BeP2 in C2/c, Sb atom occupying a P lattice site (Sb_P) (site 2 of 5), Sb doping level: 6.25% / DD-r2SCANH / computed largest spacing between adjacent energy levels near the Fermi level 1.514 eV / computed HOMO-LUMO energy gap ΔEHL 1.514 eV
Sc2In2Al3N7 in R-3m, P atom occupying a N lattice site (P_N) (next to 3 Al and 3 Sc), P doping level: 4.76% / HSE06 / computed largest spacing between adjacent energy levels near the Fermi level 2.007 eV / computed HOMO-LUMO energy gap ΔEHL 2.007 eV
zinc-blende ZnS / vdW-DF2 / computed largest spacing between adjacent energy levels near the Fermi level 1.555 eV / computed HOMO-LUMO energy gap ΔEHL 1.555 eV [expt.: band gap 3.6 eV (sphalerite, at Γ)]
Cd5ZnSe5Te in Pmm2, Tl atom occupying a Cd lattice site (Tl_Cd) (site 5 of 5), 1 of 10 replaced / r2SCAN / computed largest spacing between adjacent energy levels near the Fermi level 0.314 eV / computed HOMO-LUMO energy gap ΔEHL 0.000 eV
In3SbS6 in P2_1/m, Si atom occupying a Sb lattice site (Si_Sb), 1 of 4 replaced / B3LYP / computed largest spacing between adjacent energy levels near the Fermi level 1.608 eV / computed HOMO-LUMO energy gap ΔEHL 1.608 eV / total spin moment per cell 1 Bohr magnetons / largest atomic spin magnetic moment 0.269 Bohr magnetons
MgZn2Te3 in P2_1 / HSE06 / computed largest spacing between adjacent energy levels near the Fermi level 2.447 eV / computed HOMO-LUMO energy gap ΔEHL 2.447 eV
Mg3BN3 in P63/mmc, Se substituting for B, 1 in 8 / HSE06 (remark: doubtful) / computed largest spacing between adjacent energy levels near the Fermi level 1.473 eV
cubic SrTiO3 in Pm-3m, Pt substituting for Ti, 1 in 8 / HSE06 / computed largest spacing between adjacent energy levels near the Fermi level 3.333 eV / computed HOMO-LUMO energy gap ΔEHL 3.333 eV [expt.: undoped SrTiO3 (Pm-3m): band gap 3.2 eV (bulk)]
antiperovskite Ca3SnO in Pm-3m, Bi substituting for Sn, 12.5% Bi / HSE06 / computed largest spacing between adjacent energy levels near the Fermi level 0.387 eV / computed HOMO-LUMO energy gap ΔEHL 0.000 eV
Cs2ZnPo2 in C2/c, Ga atom occupying a Zn lattice site (Ga_Zn), 1 of 6 replaced / r2SCAN / computed largest spacing between adjacent energy levels near the Fermi level 1.189 eV / computed HOMO-LUMO energy gap ΔEHL 0.320 eV
BaLaAgS3 in Cmcm, Sb atom occupying a S lattice site (Sb_S) (5-fold site), 1 of 18 replaced / optB88-vdW (remark: doubtful) / computed largest spacing between adjacent energy levels near the Fermi level 0.919 eV
8H-SiC in P6_3mc / HSE06 / computed largest spacing between adjacent energy levels near the Fermi level 2.691 eV / computed HOMO-LUMO energy gap ΔEHL 2.691 eV [expt.: band gap 2.86 eV (8H, indirect, exciton gap)]
K2Sb2SeTe3 in P1, Br atom occupying a Te lattice site (Br_Te) (site 2 of 3), 1 of 12 replaced / PBEsol / computed largest spacing between adjacent energy levels near the Fermi level 0.555 eV / computed HOMO-LUMO energy gap ΔEHL 0.000 eV
AgHS in C2/m / PBEsol / computed largest spacing between adjacent energy levels near the Fermi level 0.421 eV / computed HOMO-LUMO energy gap ΔEHL 0.421 eV
Sn5S4Se6 in P3m1, In substituting for Sn (site 4 of 5), 1 in 15 / HSE06+D3(BJ) / computed largest spacing between adjacent energy levels near the Fermi level 1.118 eV / computed HOMO-LUMO energy gap ΔEHL 0.000 eV [expt.: undoped SnS0.8Se1.2 (alloy, P-3m1): band gap 1.53 eV (300 K, piezoreflectance)]
In16PoS15Se8 in Cm / r2SCAN / computed largest spacing between adjacent energy levels near the Fermi level 1.884 eV / computed HOMO-LUMO energy gap ΔEHL 1.884 eV